{"compound": "SnNiAg2", "space_group": "Pmn21", "method": "PBEsol", "longest center-to-vertex distance in the Ag coordination polyhedron [Å]": 2.962}
{"compound": "PbSiC2", "space_group": "P3m1", "method": "PBEsol", "ΔH_f [eV per atom]": 0.84}
{"compound": "GaInSe2", "system": "2D sheet, uniaxially strained by +0.8% along a shortest lattice vector", "method": "PBE", "remark": "doubtful", "CBM depth below vacuum [eV]": 4.46}
{"compound": "elpasolite BiAgCs2Cl6", "method": "PBE0", "calculated E_g [eV]": 3.46, "observed": "optical gap 2.77 eV (at an unstated temperature)"}
{"compound": "Cd6SSe2Te3", "space_group": "Cm", "method": "PET-OMAD-S (machine-learned potential)", "lowest optical phonon frequency at Γ (imaginary shown as negative) [cm^-1]": 26.37}
{"compound": "ReSSe", "system": "2D sheet", "method": "PBEsol", "remark": "without LO-TO splitting", "maximum zone-center phonon frequency (no LO-TO splitting) [cm^-1]": 380}
{"compound": "HMnO2", "space_group": "Cmcm", "method": "r2SCAN", "ρ_calc [g cm⁻³]": 4.187, "average nearest-neighbor distance [Å]": 1.582, "unit-cell parameter a [Å]": 3.103, "lattice parameter b [Å]": 11.73, "cell length c [Å]": 3.832, "average of the 6 shortest interatomic distances from the Mn site [Å]": 2.026, "observed": "HMnO2 (phase not stated): density 4.3 g/cm³"}
{"compound": "Cr4CdBaO8", "space_group": "Imm2", "method": "PBE+U", "unit-cell parameter a [Å]": 8.259, "lattice parameter b [Å]": 9.723, "cell length c [Å]": 5.030}
{"compound": "MoTaS4", "space_group": "P-6m2", "system": "under +2.25% shear between [1-100] and [11-20]", "method": "LDA+SOC", "calculated E_g [eV]": 0.00}
{"compound": "RbCs5Cl6", "space_group": "P2/m", "method": "WC", "lowest optical phonon frequency at Γ (imaginary shown as negative) [cm^-1]": 35.63}
{"compound": "LiF", "space_group": "Fm-3m", "system": "at 10 gigapascals", "method": "PBE", "calculated E_g [eV]": 9.68, "observed": "LiF (rock salt, Fm-3m) at ambient pressure: band gap 13.7 eV (mostly low-temperature values)"}
{"compound": "ZnMgO2", "space_group": "P4/mmm", "system": "(100) biaxial strain, ε = -0.75%", "method": "revPBE+D3(BJ)", "cell volume per atom [Å3/atom]": 9.6}
{"compound": "Hg3CdTe4", "space_group": "P-4m2", "system": "under +4.5% shear between [100] and [001]", "method": "WC", "E(ε) − E(0) [meV atom⁻¹]": 3.800, "τ [GPa]": 0.820}
{"compound": "SnGa4O8", "space_group": "C2/m", "system": "(100) biaxial strain, ε = +4.5%", "method": "PBE", "longest center-to-vertex distance in the O coordination polyhedron [Å]": 2.180, "strain along the (100) plane normal [%]": -5.203}
{"compound": "BiMn", "space_group": "P63/mmc", "system": "+2.4% biaxial (0001) strain at constant perpendicular cell length", "method": "r2SCAN", "magnetic moment [μ_B/atom]": 1.87, "observed": "unstrained BiMn (NiAs type, P63/mmc): saturation moment per atom 1.98 μB (annealed above 200 C)"}
{"compound": "SnNiO2Cl2", "system": "2D sheet", "method": "LDA", "unit-cell parameter a [Å]": 3.335, "lattice parameter b [Å]": 3.965, "average nearest-neighbor distance [Å]": 2.149, "out-of-plane distance between the outermost atoms [Å]": 5.147, "shortest bond length from O to its first coordination sphere [Å]": 2.011, "longest center-to-vertex distance in the O coordination polyhedron [Å]": 2.204}